Computed values

| Compound | Symmetry | Functional | Result | expt. |
|---|---|---|---|---|
| half-Heusler titanium nickel tin | - | PBE0 | lattice constant a 5.881 Å | a = 5.93 Å (half-Heusler, powder) |
| AlTi2C MAX phase | P63/mmc | vdW-DF-cx | lattice constant a 3.045 Å; lattice constant c 13.657 Å | a = 3.04, c = 13.6 Å (powder, XRD) |